Calculated properties

| Formula | Symmetry | System | experiment | Method | Remark | Result |
|---|---|---|---|---|---|---|
| MgC2 | P42/mnm | -0.5% biaxial strain in the (001) plane | unstrained MgC2 (P42/mnm): a = 3.934, c = 5.021 Å (powder, diffraction); unstrained MgC2 (tetragonal, P42/mnm): density = 2.1 g/cm³ | DFT-r2SCAN | - | cell length a 3.917 Å; c-axis length 4.951 Å; theoretical density 2.113 g cm⁻³; mean NN distance 1.545 Å; shortest center-to-vertex distance in the C coordination polyhedron 1.244 Å; maximum first-shell C–neighbour separation r_max 1.244 Å |
| Ag2Cu | I4/mmm | - | - | DFT-r2SCAN | - | cell length a 2.820 Å; c-axis length 11.59 Å; theoretical density 10.06 g cm⁻³; mean NN distance 2.701 Å |
| Co₃Si | No. 221 | +0.75% biaxial strain in the (111) plane | - | DFT-r2SCAN | - | cell length a 3.530 Å; theoretical density 7.733 g cm⁻³; mean NN distance 2.487 Å; shortest center-to-vertex distance in the Co coordination polyhedron 2.487 Å; maximum first-shell Co–neighbour separation r_max 2.506 Å; out-of-plane strain normal to (111) -0.370 % |
| Sc₂AlF₉ | No. 164 | -1.6% biaxial strain in the (0001) plane | - | DFT-r2SCAN | - | cell length a 5.397 Å; c-axis length 6.887 Å; theoretical density 2.752 g cm⁻³; mean NN distance 1.882 Å; shortest center-to-vertex distance in the F coordination polyhedron 1.801 Å; maximum first-shell F–neighbour separation r_max 2.012 Å |
| Hf₂CoN | No. 63 | -0.8% uniaxial strain along [010] | - | DFT-r2SCAN | - | cell length a 3.135 Å; unit-cell edge length b 15.66 Å; c-axis length 4.477 Å; theoretical density 12.99 g cm⁻³; mean NN distance 2.313 Å; shortest center-to-vertex distance in the Co coordination polyhedron 2.492 Å |
| wurtzite BeO | P63mc | - | a = 2.7 Å (hP4), density = 3.01 g/cm³ (wurtzite, X-ray density) | DFT-r2SCAN | - | cell length a 2.690 Å; c-axis length 4.370 Å; theoretical density 3.032 g cm⁻³; mean NN distance 1.643 Å |
| δ-AuSn | P63/mmc | +1% uniaxial strain along [0001] | unstrained AuSn (NiAs type, P63/mmc): a = 4.31, c = 5.5 Å (composition may deviate from nominal), density = 11.6 g/cm³ | DFT-r2SCAN | - | cell length a 4.346 Å; c-axis length 5.637 Å; theoretical density 11.37 g cm⁻³; mean NN distance 2.848 Å; shortest center-to-vertex distance in the Au coordination polyhedron 2.819 Å; maximum first-shell Au–neighbour separation r_max 2.878 Å |
| Ti3TaAl2C2 | P3m1 | - | - | DFT-r2SCAN | - | cell length a 3.053 Å; c-axis length 13.80 Å; theoretical density 6.001 g cm⁻³; mean NN distance 2.304 Å |
| MgLaAgGe₂ | No. 22 | - | - | DFT-r2SCAN | - | cell length a 6.134 Å; unit-cell edge length b 6.128 Å; c-axis length 11.44 Å; theoretical density 6.429 g cm⁻³; mean NN distance 2.743 Å; mean separation ⟨d⟩ between germanium and its 5 closest neighbors 2.660 Å |
| Sr₂CrNbO₆ | No. 12 | at 4 GPa | - | DFT-HSE06 | not the ground state | cell length a 9.559 Å; unit-cell edge length b 5.517 Å; c-axis length 5.539 Å; theoretical density 5.803 g cm⁻³; mean NN distance 2.080 Å; shortest center-to-vertex distance in the O coordination polyhedron 1.959 Å |
| In₂AsBi | No. 122 | - | - | DFT-r2SCAN | - | cell length a 6.442 Å; c-axis length 12.77 Å; theoretical density 6.435 g cm⁻³; mean NN distance 2.728 Å; mean separation ⟨d⟩ between arsenic and its 4 closest neighbors 2.669 Å |
| SnS2 | R-3m | +4.5% uniaxial strain along [1-100] | unstrained SnS2 (rhombohedral R-3m): a = 3.64, c = 53 Å; unstrained SnS2 (α): density = 4.5 g/cm³ | r2SCAN+D3(BJ) | - | cell length a 3.776 Å; c-axis length 52.82 Å; theoretical density 4.307 g cm⁻³; mean NN distance 2.563 Å; shortest center-to-vertex distance in the S coordination polyhedron 2.563 Å; maximum first-shell S–neighbour separation r_max 2.639 Å |
| KAgCdSe₂ | No. 13 | - | - | DFT-r2SCAN | - | cell length a 7.400 Å; unit-cell edge length b 5.733 Å; c-axis length 7.117 Å; theoretical density 4.749 g cm⁻³; mean NN distance 2.686 Å; β angle of the conventional unit cell 104.9 deg |
| In₄PAsSb₂ | No. 156 | - | - | DFT-r2SCAN | - | cell length a 4.432 Å; c-axis length 14.61 Å; theoretical density 5.402 g cm⁻³; mean NN distance 2.684 Å |
| Zn4Se3Te | Pmm2 | - | - | r2SCAN+rVV10 | - | cell length a 4.114 Å; unit-cell edge length b 8.214 Å; c-axis length 5.607 Å; theoretical density 5.486 g cm⁻³; mean NN distance 2.529 Å; shortest center-to-vertex distance in the Te coordination polyhedron 2.665 Å |
| Sc2CF2 | P-3m1 | - | - | r2SCAN+D3(BJ) | - | cell length a 3.295 Å; c-axis length 6.469 Å; theoretical density 3.819 g cm⁻³; mean NN distance 2.208 Å |